DFT results

monoclinic ordered GeS0.5Te0.25Se0.25 (Pm, monoclinic) by optB88-vdW → theoretical direct band gap 0.854 eV
rhombohedral InScO3 (R3m, rhombohedral), cell parameters taken from InAlO3 by LDA → theoretical direct band gap 3.287 eV
tetragonal ZnSe (P4/nmm, tetragonal) by PBEsol+D3(BJ) → theoretical direct band gap 1.483 eV [measured: ZnSe (F-43m): band gap 2.7 eV (bulk)]
GeSi5C6 (P3m1), -4.5% biaxial strain in the (0001) plane, other dimensions held by GFN1-xTB (tight binding) → theoretical direct band gap 2.972 eV
hexagonal PbSi4C7 (P-6, hexagonal), P = 2 GPa by HSE06@PBE → theoretical direct band gap 0.795 eV
CdF2, nanosheet by PBEsol → theoretical direct band gap 3.819 eV
rhombohedral LuCuO2 (R-3m, rhombohedral), P = 1.5 GPa by HSE06 → theoretical direct band gap 4.113 eV
monoclinic NbVO5 (Cm, monoclinic), (001) plane strained biaxially by -3.6%, remaining dimensions unchanged by PBEsol → theoretical direct band gap 1.934 eV
ordered HfS1.5Se0.5, nanosheet by HSE06@PBE → theoretical direct band gap 1.748 eV
triclinic ordered Sn0.25Si0.5Ge0.25O2 (P1, triclinic) by r²SCAN → theoretical direct band gap 3.920 eV
cubic SnSe2O6 (Pa-3, cubic) by PBE → theoretical direct band gap 2.719 eV
Pb3Ti2SnO9 (Cm) by HSE06 → theoretical direct band gap 3.972 eV
cubic PbSrTi2O6 (Fm-3m, cubic), -2% uniaxial deformation along [001] by r²SCAN → theoretical direct band gap 2.326 eV
orthorhombic ordered Ba0.5Sr0.5F2 (Pmn2_1, orthorhombic) by HSE06@PBE → theoretical direct band gap 8.965 eV
SrTiO3 (P4mm) by HSE06 → theoretical direct band gap 3.804 eV [measured: SrTiO3 (cubic perovskite, Pm-3m): smallest direct gap 3.77 eV (single crystal, 300 K, spectroscopic ellipsometry)]
AuInS3 (Cc), on the lattice of AuGaS3 by HSE06@PBE (remark: doubtful: the step to a band edge, which was taken from another method's bands, may not hold here) → theoretical direct band gap 0.865 eV